Computed values

With r²SCAN+SOC, we obtain for tungsten hemiboride (space group I4/mcm, tetragonal) (uniaxial strain ∥ [100]: +3%) a volume of 12 Å^3/atom. When unstrained W2B (I4/mcm) is measured, the volume is 12.26 Å³/atom (diffraction).

With DFT (PBEsol), we obtain for VTa2B4 (space group Immm, orthorhombic) a Debye temperature from elastic wave velocities of 686.0 K.

Calculations on Al3MoSc2 (space group R-3m, rhombohedral) with PET-OMat-S (machine-learned potential) yield a C44 of 64.51 GPa, a Poisson's ratio νH in the Hill approximation of 0.253, a longitudinal sound speed in the polycrystalline material of 6.684 km/s, a transverse acoustic velocity vT in polycrystalline form of 3.844 km/s and a Debye temperature from elastic wave velocities of 482.9 K.

With DFT (PBEsol), we obtain for Cd2SrH6 (space group P-31m, trigonal) a C33 of 45.09 GPa, a C44 of 18.53 GPa, a highest zone-center phonon frequency of the computed cell of 1284 cm^-1, a Poisson's ratio νH in the Hill approximation of 0.387, a longitudinal sound speed in the polycrystalline material of 3.447 km/s and a transverse acoustic velocity vT in polycrystalline form of 1.478 km/s.

With HSE06 hybrid DFT, we obtain for SnSr3Li4GeN6 (space group Cm, monoclinic) a mass per unit volume of 4.598 g/cm3, a mean NN distance of 2.075 Å, an a-axis lattice constant of 6.146 Å, a unit cell dimension b of 10.40 Å, a cell parameter along the c axis of 6.401 Å and a ∠(a, c) of the conventional cell of 92.72 degrees.

Calculations on RhPtB2 (space group F222, orthorhombic) with HSE06 hybrid DFT yield a calculated band gap Eg of 0.0 eV.

Calculations on Sn3Pb3SeS5 (space group Cm, monoclinic) (under biaxial strain of +1.5% in the (100) plane) with HSE06 hybrid DFT yield a longest Pb–X distance (X = first-shell neighbor) of 2.795 Å and an out-of-plane strain normal to (100) of -0.953 %.

Calculations on VTiGe4 (space group C2/m) with PET-OMAD-S (machine-learned potential) yield a lowest zone-center optical phonon frequency (negative if imaginary) of 110.6 cm^-1.

Calculations on Pb3BaO4 (space group I4mm, tetragonal) (+1.5% strain along the [100] axis, no transverse cell relaxation) with r2SCAN meta-GGA yield a mean NN distance of 2.346 Å, a minimum first-shell coordination distance d_min of Ba of 2.559 Å and a longest Ba–X distance (X = first-shell neighbor) of 2.559 Å.

Calculations on Bi2MnO6 (space group P-31m, trigonal) with rMS-RPBEl (remark: not the ground state) yield a volume of 13 Å^3/atom.

Calculations on PdNiAgIn2 (space group P3m1) (at 12 GPa) with DFT (PBEsol) yield a calculated band gap Eg of 0.0 eV.

Calculations on LiKB2O4 (space group I-4, tetragonal) with DFT-LDA yield a CBM effective mass of 0.72 m_e.